Computed values

vdW-DF-cx run on tetragonal CaZn2In (P4/mmm) finished: lowest optical phonon at the zone centre (negative if imaginary) = 91.01 cm⁻¹
r2SCAN run on tetragonal ScZrRh6 (P4/mmm) finished: energy of formation = -0.7 eV per atom
LDA run on trigonal CsLaS2O8 (P-3m1) finished: volume = 18 Å³ per atom [expt.: CsLaS2O8 (P21/c): volume = 15.53 Å³/atom (diffraction)]
MACE-MPA-0+D3(BJ) (machine-learned potential) run on orthorhombic ordered Ba0.25Sr0.75O2 (Immm) finished: volume = 15 Å³ per atom
r2SCAN run on SnSi4Ge2C (Cm), -4.5% biaxial strain in the (001) plane finished: lattice constant a = 11.89 Å, lattice constant b = 3.570 Å, lattice constant c = 6.926 Å, density = 4.435 g/cm³, mean distance to the nearest neighbour = 2.156 Å, shortest distance from Sn to its first shell of neighbours = 2.524 Å
PBEsol run on Ca2HgO3 (R-3m) finished: hole mass (harmonic mean over directions) = 1.063 m_e, shear modulus (Hill average) = 20.05 GPa, Young's modulus (Hill average) = 56.00 GPa, elastic constant C11 = 129.3 GPa, elastic constant C12 = 50.58 GPa
r2SCAN run on tetragonal Tl2MnSnS4 (I-42m) finished: volume = 25 Å³ per atom
HSE06+D3(BJ) run on PdNO2Br6 (Cmmm), at 1.5 GPa finished: calculated band gap = 0.0 eV
r2SCAN run on monoclinic CuCo2Ni2 (C2/m) finished: density of states within about 0.4 eV of the Fermi level = 0.914 states/eV per atom, spin polarisation near the Fermi level = -67.85 %, highest zone-centre vibration of the computed cell = 288.9 cm⁻¹, largest spin moment on one atom = 1.910 μB
MACE-MPA-0 (machine-learned potential) run on cubic MgScNi4 (F-43m) finished: bulk modulus = 130 GPa
HSE06 run on Cs2PdF3Cl (Amm2) finished: calculated band gap = 4.0 eV
r2SCAN+rVV10 run on tetragonal Cu2InAuSn2 (P-4m2) finished: density of states within about 0.2 eV of the Fermi level = 0.338 states/eV per atom
B1WC run on cubic SrCaAlNbO6 (F-43m) (remark: doubtful: the cell and its end members may not have kept one structure) finished: energy of mixing from Sr2AlNbO6 and Ca2AlNbO6 in the Fm-3m structure = 2.853 meV/atom
PBEsol run on tetragonal ScHfP2 (P4/mmm) finished: elastic Debye temperature = 439.3 K
MACE-MPA-0 (machine-learned potential) run on VZr2TiN4 (Cmmm) (remark: without LO-TO splitting) finished: top optical phonon = 602 cm⁻¹
PBEsol run on tetragonal Cs2NaAsBr2Cl4 (I4/mmm) finished: energy of formation = -1.5 eV per atom